Sb8Se3S9 (space group P-1) was studied in HSE06+D3, where its cell volume per atom equals 23.6 Å³ per atom.

Within r2SCAN+rVV10, NO2F (space group Cmcm) is found to have a cell volume per atom of 13.0 Å³ per atom.

Within r2SCAN+U, VF2 (space group Pnma) is found to have a cell volume per atom of 12.8 Å³ per atom. As measured, VF2 (P42/mnm) has a volume of 12.44 Å³/atom (diffraction).

Within r²SCAN, Mn4N3 (space group I4/mmm) is found to have a cell volume per atom of 10.1 Å³ per atom.

Within r²SCAN, Be3SiP2Se2 (space group P-4m2) is found to have a cell volume per atom of 16.9 Å³ per atom.

Ti3Re (space group Fm-3m) was studied in r²SCAN, where its cell volume per atom equals 16.0 Å³ per atom.

Within LDA, CsGaP2 (space group P-42_1m) is found to have a cell volume per atom of 26.7 Å³ per atom.

Within r²SCAN, Ag4Cd4Ga3AlTe6Se6 (space group P2) is found to have a cell volume per atom of 29.0 Å³ per atom.

Within r²SCAN, Ti5MoB4C2N2 (space group R-3m) is found to have a cell volume per atom of 9.3 Å³ per atom.

Within HSE06+D3, ordered Bi2Te1.5S1.5 (space group R3m) is found to have a cell volume per atom of 28.3 Å³ per atom.

BaB2C8 (space group C2/c) was studied in HSE06, where its cell volume per atom equals 13.3 Å³ per atom.

Within r²SCAN, CaSc2Se3 (space group P-3m1) is found to have a cell volume per atom of 22.0 Å³ per atom.